- La (space group Im-3m, No. 229): DFT-PBEsol volume per atom 35 Å^3/atom [measured: La (Fm-3m): volume = 37.03 Å³/atom (diffraction)]
- Y3As4 (space group I-43d, No. 220): HSEsol computed energy gap 0.0 eV
- Pb2MgZnTe4 (space group Pm, No. 6): DFT (LDA) (remark: doubtful: it includes the strain energy of another functional's geometry) heat of formation -0.3 eV/atom
- In2Au2Sn3 (space group I4/mmm, No. 139), +1.5% [010] uniaxial strain: mBEEF computed energy gap 0.0 eV
- Al7P2Bi3Sb2 (space group Cm, No. 8): OFR2 computed energy gap 0.3 eV
- Ta6W5Co (space group Immm, No. 71): DFT-PBEsol volume per atom 16 Å^3/atom
- gamma′-Ni3Al (space group Pm-3m, No. 221), +1.6% [111] uniaxial strain: vdW-DF2 N(E) within ~0.2 eV of EF 0.964 states/eV per atom, average vF 2.301 10⁵ m/s, DOS spin polarization near EF -44.83 %, highest spin moment of any atom 0.244 μB, strain energy Es 2.218 meV atom⁻¹, stress along the uniaxial loading direction (positive for tension) 3.672 GPa [measured: unstrained Ni3Al (cubic Cu3Au type (L1_2), Pm-3m): ordered moment = 0.075 μB (for Ni, magnetisation)]
- GdMnRuGe2 (space group I-4m2, No. 119), (001) in-plane biaxial strain of +3%, no out-of-plane cell relaxation: DFT-PBEsol computed energy gap 0.0 eV
- CaLaPd2As2 (space group P-3m1, No. 164): PET-OMat-S (machine-learned potential) bulk modulus B0 75 GPa
- 9R-ZnS (space group R3m, No. 160): DFT-PBEsol C13 46.40 GPa, C33 148.0 GPa, C44 29.08 GPa, VRH Poisson's ratio 0.310, longitudinal wave velocity of the polycrystalline aggregate 5.438 km/s, vt (polycrystal) 2.855 km/s [measured: ZnS (F-43m): Poisson's ratio = 0.32 (295 K, Voigt-Reuss-Hill average of measured elastic constants); ZnS (phase not stated): longitudinal speed of sound = 5.47 km/s; ZnS (sphalerite, F-43m): transverse speed of sound = 2.56 km/s]
- MgAs2O6 (space group P-31m, No. 162): DFT-PBEsol (remark: without LO-TO splitting) top zone-centre optical mode 726 cm⁻¹
- Sr4MgTe5 (space group I4/mmm, No. 139): DFT-HSE06 heat of formation -1.7 eV/atom
- Pd5AuBi4 (space group Immm, No. 71): DFT-PBEsol heat of formation -0.2 eV/atom
- LaSO (space group Cmce): DFT-PBEsol optical absorption threshold at 10 per micron 3.212 eV, reflectance (589 nm) 22.29 %, index of refraction n for 589 nm light 2.788, 589 nm extinction coefficient 0.058, index of refraction n for 193 nm light 2.482, 193 nm extinction coefficient 1.384
- UCo2Ni2In (space group Pm, No. 6): DFT-HSE06 N(E) within ~0.4 eV of EF 0.483 states/eV per atom
- Y5CN4 (space group I4/m, No. 87): PET-OMAD-S (machine-learned potential) lowest optical-branch frequency at the BZ center (negative for an imaginary mode) 154.2 cm⁻¹
- GaAl2B2As5 (space group R3m, No. 160): PET-MAD-S 1.6 (machine-learned potential) bulk modulus B0 86 GPa
- CaB2S4 (space group Cccm): MACE-MPA-0 (machine-learned potential) (remark: without LO-TO splitting) top zone-centre optical mode 672 cm⁻¹
- Pd8Ge (space group I4/mmm, No. 139): GFN1-xTB (tight binding) (remark: doubtful: it relaxed to a cell whose proportions differ from the given one's by over 8%; without LO-TO splitting) top zone-centre optical mode 175 cm⁻¹
- Hf2SnSe4Te2 (space group C2/m, No. 12), fixed Hf2TiSe4Te2 cell: DFT (LDA) N(E) within ~0.2 eV of EF 0.258 states/eV per atom
- AlB2-type CrB2 (space group P6/mmm, No. 191), under uniaxial strain of +1% in the [0001] direction, other dimensions fixed: DFT-PBEsol N(E) within ~0.4 eV of EF 0.691 states/eV per atom, highest spin moment of any atom 1.176 μB, strain energy Es 0.755 meV atom⁻¹, stress along the uniaxial loading direction (positive for tension) 3.889 GPa [measured: unstrained CrB2 (hexagonal C32 (AlB2-type), P6/mmm): ordered moment = 0.5 μB (single crystal, for Cr, neutron scattering)]
- ScCo2Ga (space group Cmcm): HSE12s computed energy gap 0.0 eV
- LiTiRhPb (space group F-43m, No. 216): DFT-PBEsol lowest optical-branch frequency at the BZ center (negative for an imaginary mode) 165.0 cm⁻¹
- NbNiNO (space group P4/nmm, No. 129): DFT-r2SCAN volume per atom 9 Å^3/atom